Calculated properties

When Sr16ErSc15O40 (strontium erbium scandium oxide) (space group Cm) is calculated with r2SCAN meta-GGA, the density ρ is 4.56 g/cm3 and the energy relative to competing phases is 76 meV atom⁻¹.
When intermetallic AcAl12(0 0 1) (space group I4/mmm) is calculated with r2SCAN meta-GGA, the workfunction is 4.04 eV.
When intermetallic ThCu5Sn (space group Pnma) is calculated with r2SCAN meta-GGA, the bulk elastic modulus is 125 GPa.
We ran r2SCAN meta-GGA on Mn4Ir7Ge6 (manganese iridium germanide) (space group Im-3m) and found that its mean energy for a set of vacant lattice sites is 1.35 eV.
When Pb3GeO5(1 0 1) (space group P2_1) is calculated with r²SCAN+rVV10, the ionization potential (IP) is 5.51 eV.
When the (01-12) surface of HfMnSb2 (hafnium manganese antimonide) (space group P-3m1) is calculated with r2SCAN meta-GGA, the specific surface energy is 0.81 J/m2.
We ran r²SCAN+rVV10 on Zn4Te3S (space group Pmm2) and found that its computed band gap is 1.40 eV.
We ran r²SCAN+rVV10 on K2ZrTe3 (space group P21/c) and found that its Wulff shape elongation is 1.43, its flatness of the crystal's equilibrium form is 1.024, its proportion of the equilibrium particle surface occupied by the dominant facet type is 18 %, its area-averaged γ of the equilibrium crystal shape (ECS) is 0.34 J/m2, its formation energy E_f of 5 nm NPs is -1.109 eV atom⁻¹ and its sphericity of the equilibrium crystal shape is 0.92.
When Ti3AlC2 MAX phase is calculated with RPA on RPBE's orbitals, for r²SCAN+rVV10's lowest face, the γ_RPA is 2.22 J/m2.
When perovskite LaLuO3 is calculated with r2SCAN meta-GGA, the bulk elastic modulus is 155 GPa.
When Ag16Mg7ZnGe8O32 (space group I-4) is calculated with r2SCAN meta-GGA, the density ρ is 5.77 g/cm3, the energy relative to competing phases is 43 meV atom⁻¹ and the crystal binding energy relative to isolated atoms is 4.25 eV atom⁻¹.
We ran HSE06 with spin-orbit coupling where it matters, over all directions on LaNb3O9 (space group C2/m) (carriers: electrons) and found that its electron effective mass is 0.56 m0.
When BaHgSe2 (barium mercury selenide) (space group Pmc2_1) is calculated with r²SCAN+rVV10, the density ρ is 6.64 g/cm3, the energy relative to competing phases is -15 meV atom⁻¹ and the crystal binding energy relative to isolated atoms is 3.46 eV atom⁻¹.
When Ti4C3 (titanium carbide) (space group C2/m) is calculated with r2SCAN meta-GGA, the G is 134 GPa and the E-modulus is 329 GPa.
We ran r2SCAN meta-GGA on La3PdSb2 (lanthanum palladium antimonide) (space group Pnma) and found that its G is 27 GPa and its E-modulus is 72 GPa.
We ran the study of doping limits (r²SCAN+rVV10, against HSE06's band edges) on MgHg2Se3 (magnesium mercury selenide) (space group Imm2) and found that its n-type pinning energy below the CBM is -0.49 eV and its p-type Fermi-level pinning energy above the valence-band maximum is 0.13 eV.
When Cr4GeS8 (space group F-43m) is calculated with r²SCAN, for its lowest face, the γs is 0.36 J/m2 and the ionization potential of the surface is 5.63 eV.
When the (1 0 2) surface of MgZn3Te4 (magnesium zinc telluride) (space group I-42m) is calculated with the study of adsorption in HSE06+D4 (starting from r²SCAN+rVV10's structures), the ΔE_O* (HSE06+D4) is 1.51 eV, the ΔE_S* (HSE06+D4) is 0.26 eV and the HSE06-D4 adsorption energy of O relative to that of S is 1.249 eV.
We ran r²SCAN+rVV10 on Mg2SeS (space group P-4m2) and found that its G is 19 GPa and its E-modulus is 51 GPa.
When Ba9In4H (barium indium hydride) (space group I4/m) is calculated with r²SCAN+rVV10, the formation enthalpy is -0.45 eV atom⁻¹.
When Li2MgGeO4 (space group Pc) is calculated with r2SCAN meta-GGA, the formation enthalpy is -2.36 eV atom⁻¹.
We ran HSE06 hybrid DFT on monoclinic NaSbS2 (space group C2/c) and found that its computed band gap is 1.57 eV. When NaSbS2 (C2/c) is measured, the optical gap is 1.73 eV (at room temperature, by diffuse reflectance, on a powder).
We ran r2SCAN meta-GGA on the (1 0 1) surface of Ca2ZnAs2 (calcium zinc arsenide) (space group Ibam) and found that its specific surface energy is 0.69 J/m2.
We ran r2SCAN meta-GGA on MgV3O6 (magnesium vanadium oxide) (space group C2/m) and found that its cell volume per atom is 10.0 Å^3/atom.
We ran r²SCAN+U on Cu2CoO4 (copper cobalt oxide) (space group Fd-3m) and found that its cell volume per atom is 10.0 Å^3/atom.
We ran HSE06 hybrid DFT on PbBi2Se4 (lead bismuth selenide) (space group R-3m) and found that its computed band gap is 0.90 eV. Experimentally, PbBi2Se4 (R-3m) has a band gap of 0.32 eV.
We ran r2SCAN meta-GGA on the (10-12) surface of LaNiSb (lanthanum nickel antimonide) (space group P6_3/mmc) (NM calculation) and found that its workfunction is 3.09 eV.
We ran r²SCAN+rVV10 on Ga4GeAs2Te(1 1 0) (space group I-42m) and found that its specific surface energy is 0.77 J/m2.
We ran r2SCAN meta-GGA on ScRhO3 (scandium rhodium oxide) (space group P2_1/c) and found that its bulk elastic modulus is 215 GPa.
We ran r²SCAN+rVV10 on intermetallic LiEu2Al (space group P4/mmm) and found that its Wulff shape elongation is 1, its flatness of the crystal's equilibrium form is 1.28, its proportion of the equilibrium particle surface occupied by the dominant facet type is 26 %, its area-averaged γ of the equilibrium crystal shape (ECS) is 0.75 J/m2, its formation energy E_f of 5 nm NPs is 0.031 eV atom⁻¹ and its sphericity of the equilibrium crystal shape is 0.93.
When Cu8ZrSi3S12 (space group P1) is calculated with B3LYP, the formation enthalpy is -0.69 eV atom⁻¹.
We ran HSE06 hybrid DFT on KLiSe (potassium lithium selenide) (space group P4/nmm) and found that its computed band gap is 3.54 eV.